Computed values

We ran PBE+D3(BJ) on Mo$_{2}$S$_{3}$Se [P3m1, trigonal] ((0001) biaxial strain, ε = -3%) and found that its unit-cell edge length a is 3.083 Å, its lattice parameter c is 12.37 Å, its calculated density is 5.985 g cm⁻³, its ⟨d$_{NN}$⟩ is 2.403 Å, its shortest bond length from Se to its first coordination sphere is 2.505 Å and its d$_{max}$ from Se to its first coordination shell is 2.505 Å.
We ran PET-OMAD-S (machine-learned potential) on La$_{2}$ZnTi$_{3}$O$_{10}$ [I$\bar{4}$m2, tetragonal] ((110) biaxial strain, ε = +1.6%) and found that its E(ε) − E(0) is 3.983 meV per atom and its mean in-plane stress σ$_{∥}$ (positive = tensile) is 3.244 GPa.
When TiVO$_{4}$ [Cmmm, orthorhombic] ((100) biaxial strain, ε = -1.6%) is calculated with DFT-PBEsol, the unit-cell edge length a is 6.478 Å, the lattice parameter b is 6.397 Å, the lattice parameter c is 2.829 Å, the calculated density is 4.613 g cm⁻³, the ⟨d$_{NN}$⟩ is 1.903 Å and the shortest bond length from V to its first coordination sphere is 1.884 Å.
When InCu7O4 [P2/m] (+2% uniaxial strain along [001], other dimensions held) is calculated with DFT-PBEsol, the ⟨d$_{NN}$⟩ is 1.902 Å, the shortest bond length from Cu to its first coordination sphere is 1.835 Å and the d$_{max}$ from Cu to its first coordination shell is 1.881 Å.
We ran DFT-PBEsol on a 2D form of antimony trisulfide (under an in-plane biaxial strain of -0.75%) and found that its conduction-band effective mass is 0.20 mₑ.
We ran SCAN on TaNbVN3 [Amm2] (remark: doubtful: it includes the strain energy of another functional's geometry) and found that its formation energy from the elements is -1.30 eV/atom.
We ran DFT-PBE on NbReS4 [P-6m2] (at 1 GPa) and found that its calculated bandgap is 0.00 eV. When NbReS4 (alloy, P-6m2) is measured, the optical gap is 1.03 eV (1 layer, FTIR absorption onset).
We ran DFT-PBEsol on Cd$_{4}$GeSiO$_{8}$ [P3m1, trigonal] and found that its C$_{13}$ is 88.75 GPa, its C$_{33}$ is 242.5 GPa, its C$_{44}$ is 41.00 GPa, its Poisson's ratio (Hill) is 0.382, its longitudinal wave speed c$_{L}$ in a polycrystal is 4.938 km/s and its polycrystalline transverse sound velocity is 2.157 km/s.
When Ga$_{4}$AlNSb$_{4}$ [Cm, monoclinic] is calculated with PET-MAD-S 1.6 (machine-learned potential) (remark: without LO-TO splitting), the highest-frequency Γ mode without LO–TO splitting is 570 cm⁻¹.
We ran HSE06@PBE on cubic barium calcium tungstate ((001) biaxial strain, ε = +1.6%) and found that its calculated bandgap is 4.51 eV. Experiment gives unstrained Ba2CaWO6 (I4/m) an optical gap of 3.6 eV (at room temperature, from the onset of optical absorption).
When CuAlSiO$_{4}$ [I2$_{1}$2$_{1}$2$_{1}$, orthorhombic] (under 3 GPa pressure) is calculated with rSCAN, the conduction-band effective mass is 0.46 mₑ.
When trigonal barium disilicide [P$\bar{3}$m1, trigonal] ([11$\bar{2}$0]–[0001] shear strain: +1.5%) is calculated with DFT-PBE, the minimum optical phonon frequency ω$_{min}$ at the Γ point (imaginary modes negative) is 130.6 cm⁻¹.
We ran DFT-PBEsol on LiPtCdGa [F$\bar{4}$3m, cubic] and found that its ⟨d$_{NN}$⟩ is 2.717 Å, its unit-cell edge length a is 6.275 Å and its Cd-site bond length averaged over the 8 nearest neighbours is 2.717 Å.
We ran DFT-PBE on Ga$_{2}$AlN$_{3}$ [P3m1, trigonal] and found that its elastic Debye temperature θ$_{D}$ is 678.5 K.
When B11 ZrAg is calculated with rev-vdW-DF2, the N(E) within ~0.2 eV of E$_{F}$ is 0.573 states/eV per atom and the mean Fermi speed is 4.763 10⁵ m/s.
We ran DFT-PBEsol on Ge$_{3}$Si$_{3}$N$_{8}$ [R$\bar{3}$m, rhombohedral] (+3.6% axial strain in the [1$\bar{1}$00] direction) and found that its unit-cell edge length a is 5.796 Å, its lattice parameter c is 13.79 Å, its calculated density is 5.262 g cm⁻³, its ⟨d$_{NN}$⟩ is 1.849 Å, its shortest bond length from N to its first coordination sphere is 1.777 Å and its d$_{max}$ from N to its first coordination shell is 2.031 Å.
When a 2D form of GeSSe (uniaxial strain ε$_{yy}$ = -2.4%, y in-plane and ⊥ shortest lattice vector) is calculated with DFT (LDA) (remark: without LO-TO splitting), the highest-frequency Γ mode without LO–TO splitting is 369 cm⁻¹.
When In$_{3}$Cu$_{5}$O$_{4}$ [Pm, monoclinic] (under 8 GPa pressure) is calculated with PET-MAD-S 1.6 (machine-learned potential), the average volume per atom is 13.4 A^3/atom.
When cubic calcium ruthenium trioxide is calculated with DFT-r2SCAN, the N(E) within ~0.2 eV of E$_{F}$ is 0.227 states/eV per atom, the near-E$_{F}$ spin polarization is -67.12 % and the highest spin magnetic moment among all atomic sites is 1.478 μ_B.
We ran DFT-PBE on InSc$_{2}$GaN$_{4}$ [I$\bar{4}$m2, tetragonal] and found that its hole effective mass (harmonic mean over directions) is 0.820 mₑ.
When Eu$_{2}$GaAl$_{3}$ [R$\bar{3}$m, rhombohedral] ((0001) biaxial strain, ε = -0.75%) is calculated with DFT-PBEsol, the net spin moment is 2.32 μ_B/atom.
We ran DFT-r2SCAN on TlMnF3 [Pm-3m] (+2.25% uniaxial strain along [001], other dimensions held) and found that its net spin moment is 0.00 μ_B/atom.
When CaCd$_{2}$As$_{2}$ [P$\bar{3}$m1, trigonal] ((0001)-plane biaxial strain: +3%, cell clamped out of plane) is calculated with WC, the E(ε) − E(0) is 18.79 meV per atom and the mean in-plane stress σ$_{∥}$ (positive = tensile) is 3.880 GPa.
We ran DFT-r2SCAN on ScLuBiAlO$_{6}$ [R3, rhombohedral] and found that its formation energy from the elements is -2.94 eV/atom.
When Cd$_{2}$ZnSeTe$_{2}$ [P3m1, trigonal] ((0001) biaxial strain, ε = -0.75%) is calculated with PET-OMAD-S (machine-learned potential), the E(ε) − E(0) is 0.866 meV per atom and the mean in-plane stress σ$_{∥}$ (positive = tensile) is -0.617 GPa.
We ran DFT-r2SCAN on Al$_{2}$SiO$_{5}$ [Cmcm, orthorhombic] and found that its energy per atom referenced to the Pnma structure is 105.1 meV per atom.
When TaGeC$_{2}$ [P6$_{3}$mc, hexagonal] (lattice parameters set to TaSiC$_{2}$ values) is calculated with PET-MAD-S 1.6 (machine-learned potential) (remark: without LO-TO splitting), the highest-frequency Γ mode without LO–TO splitting is 787 cm⁻¹.
When BaSb$_{2}$ [P2$_{1}$/m, monoclinic] (-1.5% axial strain in the [010] direction) is calculated with PET-MAD-S 1.6 (machine-learned potential), the E(ε) − E(0) is 1.043 meV per atom and the uniaxial stress (+ tensile, − compressive) is -0.628 GPa.
When Ga$_{6}$SbPSe$_{4}$ [C2/m, monoclinic] (lattice parameters set to Ga$_{6}$SbPTe$_{4}$ values) is calculated with DFT-PBE, the N(E) within ~0.4 eV of E$_{F}$ is 0.361 states/eV per atom.
When Al3B5N8 [C2] (+3% biaxial strain in the (100) plane, other dimensions held) is calculated with rev-vdW-DF2, the ⟨d$_{NN}$⟩ is 1.572 Å, the shortest bond length from B to its first coordination sphere is 1.473 Å and the d$_{max}$ from B to its first coordination shell is 1.618 Å.
We ran HSEsol on a 2D form of bismuth sulfide and found that its calculated smallest direct gap is 1.991 eV.
We ran PBE+D3(BJ) on MoNbS4 [P-6m2] (+2.4% biaxial strain in the (0001) plane, other dimensions held) and found that its ⟨d$_{NN}$⟩ is 2.452 Å, its shortest bond length from S to its first coordination sphere is 2.436 Å and its d$_{max}$ from S to its first coordination shell is 2.468 Å.